DFT results

Compound; Space group; Case; Method; Remark; Result; experiment
PtS2; R-3m; -; evGW0@r2SCAN; -; calculated minimum vertical band gap 1.910 eV; -
Cd5SSe3Te; R3m, no. 160; -; PET-MAD-S 1.6 (machine-learned potential); -; bulk modulus 47 GPa; -
RaGa2SiSe6; P1; neutral Se interstitial, 30-atom cell, from the pure elements; r2SCAN meta-GGA; -; energy of formation 1.7 eV; -
scandium niobium bismuth arsenide Sc2Nb2BiAs; Cmcm, no. 63; -; SevenNet-l3i5 (machine-learned potential); -; "Voigt–Reuss–Hill shear modulus 23.84 GPa; Hill Young's modulus EH 65.92 GPa; highest Γ-point phonon frequency of the simulation cell 233.4 cm^-1; mixing enthalpy with respect to I4/mmm ScNbBi and I4/mmm ScNbAs 45.63 meV atom⁻¹; Poisson's ratio νH in the Hill approximation 0.383; longitudinal sound speed in the polycrystalline material 4.119 km s⁻¹"; -
vanadyl molybdate (VMoO5); P4/n, no. 85; bromine substitutional on oxygen (Br_O) (2-fold site), 1 out of 20; DFT (PBEsol); -; substitution energy 2.4 eV; -
barium gallium germanide Ba3Ga2Ge2; Immm, no. 71; (010) surface, 7.5 Å slab; r2SCAN meta-GGA; -; D(E) averaged from about 0.2 eV below to about 0.2 eV above EF 0.608 states/eV per atom; -
HfTiIr4Ga2 intermetallic; Cmmm, no. 65; -; DFT (PBEsol); -; "longitudinal sound speed in the polycrystalline material 4.918 km s⁻¹; transverse acoustic velocity vT in polycrystalline form 2.562 km s⁻¹; Debye temperature from elastic wave velocities 347.8 K"; -
NiZnAl4 intermetallic; Fddd, no. 70; iron substitutional on aluminum (Fe_Al), 1 out of 16; DFT (PBEsol); -; "D(E) averaged from about 0.4 eV below to about 0.4 eV above EF 0.393 states/eV per atom; spin polarisation near the Fermi level -12.24 %; total magnetization of the cell 2.54 Bohr magnetons; largest on-site spin moment 2.522 Bohr magnetons"; -
ThSe2Cl2; C2/m, no. 12; freestanding sheet, number of layers: 3; HSE12; -; average electron effective mass 1.29 m_e; -
HfPt2Cu intermetallic; -; (100)-oriented slab, t_film ≈ 8 Å, surface ∥ parent {110}_tet, Zn replacing the outermost Cu; HSE06 hybrid DFT; -; D(E) averaged from about 0.2 eV below to about 0.2 eV above EF 0.664 states/eV per atom; -
α-lithium oxide; -; hafnium substitutional on lithium (Hf_Li), 1 out of 32; DFT (PBEsol); -; "lattice constant a 4.715 Å; average distance from the dopant site to its 4 nearest neighbors 2.058 Å; volumetric strain based on volume per atom 9.036 %"; -
NaAgV2O4F4; P2/c; Hf substituting for V, 1 in 8; HSE06 hybrid DFT; -; "lattice constant a 10.41 Å; lattice constant b 6.005 Å; c-axis length 5.006 Å; average distance from the dopant site to its 5 nearest neighbors 2.030 Å; volumetric strain based on volume per atom 1.440 %"; -
PbK2SSe; P-1, no. 2; arsenic substitutional on selenium (As_Se), 1 out of 6; HISS; -; "calculated widest band gap in the vicinity of the Fermi level 0.793 eV; calculated HOMO-LUMO gap 0.778 eV; total magnetization of the cell 1 Bohr magnetons; largest on-site spin moment 0.461 Bohr magnetons"; -
ZrTi5C6; P4/mmm; neutral Ti vacancy (site 2 of 3), 48-atom cell, from the pure elements; DFT (PBEsol); -; energy of formation 9.2 eV; -
RhSn2 intermetallic; Fm-3m, no. 225; (111) surface, 10.9 Å slab; DFT (PBEsol); -; D(E) averaged from about 0.2 eV below to about 0.2 eV above EF 0.593 states/eV per atom; -
Rh2CoSb; I4/mmm; (100) surface, 5.9 Å film; r2SCAN meta-GGA; -; workfunction 4.5 eV; -
magnesium lead tin sulfide MgPb2Sn2S5; R3m, no. 160; (11-20) surface, 6.0 Å slab; HSE06 hybrid DFT; -; calculated minimum vertical band gap 1.101 eV; -
Na4InBr5; I4/m; (100) surface, 14.4 Å film; DFT-LDA; doubtful: it includes the strain energy of another functional's geometry; γ_surf 0.3 J/m2; -
Rb2KCoH6; Fm-3m; (110) surface, 5.9 Å film; r2SCAN meta-GGA; -; electron affinity χ 1.0 eV; -
lithium lutetium telluride LiLuTe2; R-3m, no. 166; (11-20) surface, 10.5 Å slab; DFT (PBEsol); -; E_vac − E_VBM 4.7 eV; -
SrCa2MgAu4 intermetallic; R-3m, no. 166; -; r2SCAN+D3(BJ)-ATM; -; D(E) averaged from about 0.2 eV below to about 0.2 eV above EF 0.559 states/eV per atom; -
nickel monosilicide (NiSi); Pmmn, no. 59; gallium substitutional on silicon (Ga_Si), 1 out of 16; DFT (PBEsol); -; D(E) averaged from about 0.4 eV below to about 0.4 eV above EF 0.256 states/eV per atom; -
FePtNi2; P4/mmm; neutral Fe vacancy, 32-atom cell; DFT (PBEsol); -; "D(E) averaged from about 0.4 eV below to about 0.4 eV above EF 0.882 states/eV per atom; spin polarisation near the Fermi level -43.16 %; total magnetization of the cell 34.96 Bohr magnetons; largest on-site spin moment 3.065 Bohr magnetons"; -
Mg2Zn3S4Se; Imm2; (010) surface, 7.8 Å film; r2SCAN meta-GGA; -; γ_surf 0.6 J/m2; -
δ-hafnium nitride; -; platinum substitutional on hafnium (Pt_Hf), 1 out of 16; PET-OMAD-S (machine-learned potential); -; substitution energy 5.7 eV; -
zirconium vanadium carbide Zr2VC; P6_3/mmc, no. 194; (11-20) surface, 4.8 Å slab; r2SCAN+D3(BJ)-ATM; doubtful; "D(E) averaged from about 0.2 eV below to about 0.2 eV above EF 0.573 states/eV per atom; spin polarisation near the Fermi level 51.45 %; largest on-site spin moment 2.346 Bohr magnetons"; -
hafnium titanate (HfTiO4); Pnc2, no. 30; palladium substitutional on titanium (Pd_Ti), 1 out of 4; PET-OMat-S (machine-learned potential); -; substitution energy 8.5 eV; -
BeCdSn2As4; I-42m; neutral Sn vacancy, 32-atom cell; vdW-DF3-opt2; -; calculated HOMO-LUMO gap 0.000 eV; -
CeCuAl intermetallic; P-62m, no. 189; -; DFT (PBEsol); -; "lattice constant a 6.834 Å; c-axis length 4.218 Å; theoretical density 6.735 g/cm^3; nearest-neighbor distance averaged over all atoms 2.742 Å; minimum interatomic distance 2.651 Å"; a = 7.176, c = 4.198 Å
Mo2S2SeTe; -; freestanding sheet; r2SCAN meta-GGA; doubtful; electron affinity χ 3.8 eV; -
tantalum iron silicide TaFeSi; Pnma, no. 62; (100) surface, 9.2 Å slab; HSE06 hybrid DFT; doubtful: it includes the strain energy of another functional's geometry; γ_surf 2.1 J/m2; -
La6AsP2Se3; C2/m, no. 12; neutral antisite phosphorus on the selenium sublattice (P_Se) (site 1 of 2), 36-atom cell, μi = μi(pure element); MACE-MPA-0 (machine-learned potential); -; energy of formation 0.8 eV; -